{"compound": "Al4N3Sb", "space_group": "#25", "system": "using the Al4N3As cell parameters", "method": "PET-MAD-S 1.6 (machine-learned potential)", "lowest optical phonon frequency at Γ (imaginary shown as negative) [cm^-1]": 117.3}
{"compound": "CdBeSe2", "space_group": "#8", "system": "using the MgBeSe2 cell parameters", "method": "HSE06 hybrid DFT", "calculated E_gap [eV]": 2.67}
{"compound": "ScSbSe", "space_group": "#129", "system": "+1.5% [001] uniaxial strain", "method": "DFT (PBEsol)", "V/N [Å^3/atom]": 23.4}
{"compound": "YSi2NbO8", "space_group": "#82", "method": "DFT (PBEsol)", "long-wavelength index of refraction (isotropic average)": 2.224, "refractive index difference n_e − n_o": -0.053}
{"compound": "Cd2MgZnS2Se2", "space_group": "#6", "method": "PET-OMAD-S (machine-learned potential)", "V/N [Å^3/atom]": 24.4}
{"compound": "ordered MgSe0.5S0.5", "space_group": "#123", "system": "3/3 superlattice", "method": "r2SCAN+D4", "V/N [Å^3/atom]": 18.8}
{"compound": "Ga7P6Sb", "space_group": "R3m", "method": "r2SCAN meta-GGA", "V/N [Å^3/atom]": 21.4}
{"compound": "half-Heusler TiPdSn", "method": "PET-MAD-S 1.6 (machine-learned potential)", "V/N [Å^3/atom]": 19.6}
{"compound": "Sc3Zr3Ru3CuPt2", "space_group": "#44", "method": "rev-vdW-DF2", "remark": "doubtful: it includes the strain energy of another functional's geometry", "ΔE_mix vs. F-43m ScZrRuPt and F-43m ScZrRuCu [meV/atom]": -12.18}
{"compound": "CuInSiTe4", "space_group": "#82", "method": "AM05", "orientationally averaged effective hole mass (harmonic average) [m_e]": 0.237}
{"compound": "Zn2SnO4 (zinc orthostannate)", "space_group": "#121", "method": "PET-OMat-S (machine-learned potential)", "lowest optical phonon frequency at Γ (imaginary shown as negative) [cm^-1]": 129.5}
{"compound": "Al3GaSb2Bi2", "space_group": "#42", "system": "-2% [010] uniaxial strain", "method": "DFT (PBEsol)", "ΔE vs. the undeformed cell [meV/atom]": 2.764, "tension-positive uniaxial stress [GPa]": -1.469}
{"compound": "chalcopyrite AgGaSe2", "space_group": "I-42d", "system": "at 1.5 GPa", "method": "WC", "V/N [Å^3/atom]": 23.9, "experimental value": "AgGaSe2 (I-42d) at ambient pressure: volume = 24.26 Å³/atom (diffraction)"}
{"compound": "Pb6SnTe7", "space_group": "#166", "method": "HSE06 hybrid DFT", "a-axis lattice constant [angstrom]": 4.591, "cell parameter along the c axis [angstrom]": 78.79, "ρ [g/cc]": 7.810, "average nearest-neighbor distance [angstrom]": 3.242}
{"compound": "W2Co3Al", "space_group": "#65", "system": "-2.4% (001) biaxial strain", "method": "PET-OMat-S (machine-learned potential)", "remark": "without LO-TO splitting", "highest optical phonon frequency at Γ [cm^-1]": 438}
{"compound": "TaNb2Co6Cu3", "space_group": "#71", "method": "PET-OMat-S (machine-learned potential)", "formation enthalpy [eV per atom]": -0.07}